{"formula": "rock-salt chromium nitride", "sg": "Fm-3m, no. 225", "case": "on the lattice of VN", "xc": "DFT (PBE)", "mean nearest-neighbor separation [Å]": 2.060, "⟨dNN⟩ (Cr site, 6-fold coordination) [Å]": 2.060}
{"formula": "barium monogermanide", "sg": "Cmcm, no. 63", "xc": "DFT (PBE)", "N(E) within ~0.2 eV of EF [states/eV per atom]": 0.340}
{"formula": "Sr2ZrRuO6", "sg": "P4/mmm, no. 123", "case": "at 8 GPa", "xc": "PET-OMat-S (machine-learned potential)", "average volume per atom [A^3/atom]": 12.9}
{"formula": "Fe3Co2Pd", "sg": "Cmmm, no. 65", "xc": "DFT (PBEsol)", "N(E) within ~0.2 eV of EF [states/eV per atom]": 1.031, "spin polarization near EF [%]": -73.42, "largest atomic spin magnetic moment [Bohr magnetons]": 2.893}
{"formula": "TaWC2", "sg": "P4/mmm", "case": "+3.6% biaxial strain in the (100) plane, other dimensions held", "xc": "r2SCAN meta-GGA", "remark": "doubtful", "E_strained − E_unstrained [meV per atom]": 65.83}
{"formula": "SnWO5", "sg": "Cc, no. 9", "case": "-2% uniaxial strain along [010]", "xc": "TPSS", "remark": "doubtful", "orientationally averaged effective hole mass (harmonic average) [m₀]": 7.887}
{"formula": "TiAg", "sg": "P4/nmm, no. 129", "case": "on the lattice of TiCd", "xc": "DFT (PBEsol)", "N(E) within ~0.2 eV of EF [states/eV per atom]": 0.710, "intraband plasma frequency ωp (isotropic average) [eV]": 4.192, "ħω_p,ab [eV]": 4.505, "intraband plasma energy for polarisation parallel to the c axis [eV]": 3.484, "ρ × λ (directional average) [10⁻¹⁶ Ω m²]": 13.75, "basal-plane ρλ [10⁻¹⁶ Ω m²]": 13.36}
{"formula": "InScAlN3", "sg": "P3m1, no. 156", "xc": "BLYP", "orientationally averaged effective hole mass (harmonic average) [m₀]": 0.776}
{"formula": "NaSbTe2", "sg": "R-3m, no. 166", "observed": "NaSbTe2 (alloy, Fm-3m): band gap 0.47 eV", "xc": "HSE06@PBE", "calculated bandgap energy [eV]": 1.18}
{"formula": "HfVH3", "sg": "Cmcm, no. 63", "xc": "optB88-vdW", "magnetic moment [Bohr magnetons per atom]": 0.12}
{"formula": "MgFeCr4O8", "sg": "Imm2, no. 44", "case": "+0.75% uniaxial strain along [100]", "xc": "DFT (PBE)", "lattice parameter a [Å]": 6.016, "length of lattice vector b [Å]": 5.983, "c-axis lattice parameter [Å]": 8.230, "ρ_calc [g/cm³]": 4.666, "mean nearest-neighbor separation [Å]": 1.988, "d_min(Fe–first shell) [Å]": 1.974}
{"formula": "MoTa2VO8", "sg": "Cm, no. 8", "case": "+0.5% biaxial strain in the (001) plane", "xc": "DFT (PBE)", "magnetic moment [Bohr magnetons per atom]": 0.25}
{"formula": "SnSi4C5", "sg": "R3m, no. 160", "case": "+1.6% uniaxial strain along [0001]", "xc": "DFT (PBEsol)", "CBM effective mass [m₀]": 0.33}
{"formula": "tungsten trisulfide", "sg": "Pm-3m, no. 221", "case": "+4.5% biaxial strain in the (001) plane", "xc": "optB88-vdW", "average volume per atom [A^3/atom]": 27.7}
{"formula": "tin ditelluride", "sg": "P63mc, no. 186", "xc": "DFT-LDA", "bulk modulus B0 [GPa]": 54}
{"formula": "HfTi2VO8", "sg": "P2, no. 3", "xc": "PBE+U", "magnetic moment [Bohr magnetons per atom]": 0.08}
{"formula": "In2GaAlSb4", "sg": "Pm, no. 6", "xc": "PET-OMat-S (machine-learned potential)", "ΔHf [eV/atom]": -0.12}
{"formula": "L12 PtFe3", "sg": "Pm-3m", "observed": "volume 14.49 Å³/atom (diffraction)", "xc": "DFT (PBEsol)", "average volume per atom [A^3/atom]": 12.4}
{"formula": "ZrNbMo2N4", "sg": "P2/m, no. 10", "xc": "DFT (PBE)", "N(E) within ~0.2 eV of EF [states/eV per atom]": 0.322}
{"formula": "ferroelectric LiNbO3", "sg": "R3c", "observed": "electronic permittivity 4.5 (single crystal, at 1060 nm, square of refractive index at 1.06 um), refractive index 2.286 (single crystal, n0), size of the birefringence 0.09 (single crystal, at 589 nm)", "xc": "r2SCAN+D3(BJ)", "ε∞ (isotropic average)": 4.902, "static refractive index n(0) averaged over directions": 2.214, "birefringence (ne − no)": -0.057}
{"formula": "delafossite-type copper tantalum nitride", "xc": "DFT (PBEsol)", "orientationally averaged effective hole mass (harmonic average) [m₀]": 0.314}
{"formula": "Hf2ZrTiO8", "sg": "C222", "case": "+3% biaxial strain in the (001) plane", "xc": "DFT (PBEsol)", "remark": "doubtful", "CBM effective mass [m₀]": 0.94}
{"formula": "MoRh3", "sg": "Pm-3m, no. 221", "case": "on the lattice of NbRh3", "xc": "DFT (PBEsol)", "mean nearest-neighbor separation [Å]": 2.719, "⟨dNN⟩ (Mo site, 12-fold coordination) [Å]": 2.719}
{"formula": "C15 HfV2", "sg": "Fd-3m, no. 227", "xc": "RPBE", "N(E) within ~0.2 eV of EF [states/eV per atom]": 2.596}
{"formula": "HfNbZr2S8", "sg": "C222, no. 21", "xc": "DFT (PBEsol)", "average volume per atom [A^3/atom]": 21.3}
{"formula": "KNaGa2O4", "sg": "P1, no. 1", "xc": "r2SCAN+rVV10", "remark": "doubtful: it includes the strain energy of another functional's geometry", "ΔHf [eV/atom]": -2.03}
{"formula": "Nb3Pb", "sg": "Pm-3n, no. 223", "case": "on the lattice of Nb3Al", "xc": "DFT (PBEsol)", "remark": "doubtful: the average over energy may be far from the value at the Fermi level itself, and can even change the other way", "N(E) within ~0.2 eV of EF [states/eV per atom]": 1.277}
{"formula": "As2AlB3N6", "sg": "P3m1, no. 156", "xc": "r2SCAN+D3(BJ)", "N(E) within ~0.4 eV of EF [states/eV per atom]": 0.169}
{"formula": "Ni6BSi2", "sg": "P-62m", "case": "+1% biaxial strain in the (0001) plane", "observed": "unstrained Ni6BSi2 (P-62m): volume 10.38 Å³/atom (diffraction)", "xc": "SevenNet-0 (machine-learned potential)", "average volume per atom [A^3/atom]": 10.3}
{"formula": "SiGeO4", "sg": "I41md", "case": "+2% uniaxial strain along [001]", "xc": "r2SCAN meta-GGA", "calculated minimum direct energy gap [eV]": 3.781}
{"formula": "CoNiCuAl3", "sg": "Cmcm, no. 63", "case": "at 6 GPa", "xc": "r2SCAN+rVV10", "N(E) within ~0.4 eV of EF [states/eV per atom]": 0.451}
{"formula": "WMoN2", "sg": "C2/m, no. 12", "case": "-1% uniaxial strain along [010]", "xc": "DFT (PBE)", "distance from tungsten to the furthest atom in its first coordination sphere [Å]": 2.197, "average transverse strain [%]": 0.247}